AM05 run on L12 CoPt3 finished: density of states within about 0.2 eV of the Fermi energy = 1.338 states/eV per atom, average Fermi velocity = 3.195 10⁵ m/s, spin polarization ratio near the Fermi energy = -44.52 %, shear modulus (VRH average) = 109.0 GPa, Hill Young's modulus E_H = 288.1 GPa, elastic stiffness c11 = 373.4 GPa; vs experimental value: C11 297 GPa (L12 ordered (Cu3Au type), single crystal, 300 K, inelastic neutron scattering)
rSCAN run on Sn2GeC5 in Amm2 (remark: doubtful: it includes the strain energy of another functional's geometry) finished: formation energy from the elements = 1.10 eV atom⁻¹